DFT results

Crystal  Space group  Case  measured  Functional  Remark  Result
Ca4Al6WO16  I-43m  -  a = 9.29 Å (diffraction)  r2SCANh  -  a 9.348 angstrom
hcp elemental magnesium  P6_3/mmc, hexagonal  -  -  BEEF-vdW  the same as without the splitting, since it has no polar mode  highest zone-centre mode frequency (LO/TO splitting included) 234 1/cm
bismuthinite (bismuth sulphide)  Pnma, orthorhombic  -  Bi2S3 (Pnma): smallest direct gap = 1.7 eV (electrodeposited film)  OFR2  -  theoretical Eg^dir 1.44 eV
B2 YAu  -  -  a = 3.559 Å (diffraction)  PBE0  -  a 3.593 angstrom
yellow-phase caesium tin iodide  Pnma, orthorhombic  -  -  BEEF-vdW  -  enthalpy of formation -1.0 eV per atom
zinc-blende ZnSe  F-43m  -  volume = 22.76 Å³/atom (diffraction)  PBEsol  -  volume per atom 22 Å³/atom
GdRh2Si2  I4/mmm  -  a = 4.042, c = 9.986 Å (ThCr2Si2-type tetragonal, powder X-ray diffraction)  HSE06+D3  -  a 3.985 angstrom; unit-cell parameter c 9.833 angstrom
CdI2-type vanadous chloride  P-3m1, trigonal  -  -  MS2  -  μ_spin(V) 2.42 μB
cubic CeN (cerium(III) nitride)  Fm-3m, cubic  -  -  RPBE  -  net magnetic moment μ 0.2 μB per atom
cubic Laves phase LaRh2  -  -  -  B3LYP  -  enthalpy of formation -0.9 eV per atom
rock-salt manganous oxide  -  -  -  RPBE  -  theoretical Eg^dir 1.50 eV
monoclinic Cu2SnS3 (dicopper tin trisulfide)  Cc, monoclinic  -  a = 6.653, b = 11.537, c = 6.665 Å (single crystal, single-crystal X-ray diffraction, on the paper's own axes)  HSE06+D3  -  a 6.576 angstrom; b-axis length 11.400 angstrom; unit-cell parameter c 6.595 angstrom; angle between the a and c axes 109.53 degrees
FeB-type manganese monoboride  -  -  volume = 8.59 Å³/atom (300 K, diffraction)  vdW-DF3-opt2  -  volume per atom 8 Å³/atom
bcc elemental iron  -  -  volume = 11.78 Å³/atom (diffraction)  r2SCAN+D3  -  volume per atom 12 Å³/atom
orthorhombic dicalcium germanide  -  at the r2SCAN geometry  -  DD-r2SCANH with spin-orbit coupling  -  theoretical bandgap energy 0.9 eV
tetragonal EuIrGe3  I4mm, tetragonal  -  saturation moment per atom = 1.4 μB (single crystal, in a saturating field, high-field magnetization)  r2SCAN+D3  in its own antiferromagnetic order  net magnetic moment μ 0.0 μB per atom